Ir2ZrMg (space group Fm-3m, no. 225) was studied in r2SCAN meta-GGA, where its rigidity modulus equals 94.4 GPa, its E equals 244 GPa, its Poisson ratio equals 0.29, its crystallographic density D_x equals 12.8 g/cm3, its bulk modulus (K) equals 194 GPa and its universal anisotropic index equals 0.17. Pt2PdNi2Fe2 (space group C2/m, no. 12) was studied in r2SCAN meta-GGA, where its rigidity modulus equals 65.6 GPa, its E equals 178 GPa, its Poisson ratio equals 0.36, its crystallographic density D_x equals 13.1 g/cm3, its bulk modulus (K) equals 207 GPa and its universal anisotropic index equals 1.1. Within r2SCAN meta-GGA, PdAgSn2 (space group P-3m1) is found to have a rigidity modulus of 22.9 GPa, an E of 63.1 GPa, a Poisson ratio of 0.38, a crystallographic density D_x of 8.70 g/cm3, a bulk modulus (K) of 84.7 GPa and a universal anisotropic index of 3.5. Within r²SCAN+rVV10, Ga2GeBi (space group I-42d, no. 122) is found to have a rigidity modulus of 9.5 GPa, an E of 26.8 GPa, a Poisson ratio of 0.42, a crystallographic density D_x of 6.53 g/cm3, a bulk modulus (K) of 53.0 GPa and a universal anisotropic index of 2.0. Within r2SCAN meta-GGA, Pt3Sc2Ge2 (space group Pbam, no. 55) is found to have a rigidity modulus of 80.5 GPa, an E of 208 GPa, a Poisson ratio of 0.29, a crystallographic density D_x of 11.6 g/cm3, a bulk modulus (K) of 165 GPa and a universal anisotropic index of 0.10. Experimentally, ZnSe (F-43m) has a shear modulus of 28.9 GPa (polycrystal, ultrasonic pulse-echo overlap), a Young's modulus of 67.2 GPa (polycrystal, 298 K, chemical vapour deposited), a Poisson's ratio of 0.28 (polycrystal, CVD) and a bulk modulus of 61.8 GPa. Experimentally, ZnSe (stilleite, cubic, F-43m) has a density of 5.263 g/cm³ (298 K, X-ray cell volume). Within r2SCAN meta-GGA, ZnSe (space group R3m) is found to have a rigidity modulus of 29.8 GPa, an E of 77.5 GPa, a Poisson ratio of 0.30, a crystallographic density D_x of 5.27 g/cm3, a bulk modulus (K) of 65.0 GPa and a universal anisotropic index of 0.35. Experiment gives InPS4 (tetragonal, I-4) a density of 3.16 g/cm³. InPS4 (space group P21/c, no. 14) was studied in r²SCAN+rVV10, where its rigidity modulus equals 9.7 GPa, its E equals 24.1 GPa, its Poisson ratio equals 0.25, its crystallographic density D_x equals 3.12 g/cm3, its bulk modulus (K) equals 15.7 GPa and its universal anisotropic index equals 2.2. Er4Ni13C4 (space group Cmmm) was studied in r2SCAN meta-GGA, where its rigidity modulus equals 72.9 GPa, its E equals 192 GPa, its Poisson ratio equals 0.32, its crystallographic density D_x equals 9.40 g/cm3, its bulk modulus (K) equals 177 GPa and its universal anisotropic index equals 0.20. Sr3SiO5 (space group I4/mcm, no. 140) was studied in r2SCAN meta-GGA, where its rigidity modulus equals 56.7 GPa, its E equals 142 GPa, its Poisson ratio equals 0.25, its crystallographic density D_x equals 4.83 g/cm3, its bulk modulus (K) equals 94.3 GPa and its universal anisotropic index equals 0.25. Within r2SCAN meta-GGA, KZrHP2O8 (space group P2/c, no. 13) is found to have a rigidity modulus of 25.6 GPa, an E of 65.4 GPa, a Poisson ratio of 0.28, a crystallographic density D_x of 2.83 g/cm3, a bulk modulus (K) of 47.6 GPa and a universal anisotropic index of 1.8. Nb2RhTe4 (space group C2/m) was studied in r2SCAN meta-GGA, where its rigidity modulus equals 43.5 GPa, its E equals 111 GPa, its Poisson ratio equals 0.28, its crystallographic density D_x equals 8.13 g/cm3, its bulk modulus (K) equals 83.3 GPa and its universal anisotropic index equals 0.33. Within r2SCAN meta-GGA, ZnCuIrSr (space group R3m, no. 160) is found to have a rigidity modulus of 29.7 GPa, an E of 78.4 GPa, a Poisson ratio of 0.32, a crystallographic density D_x of 8.00 g/cm3, a bulk modulus (K) of 68.4 GPa and a universal anisotropic index of 3.0.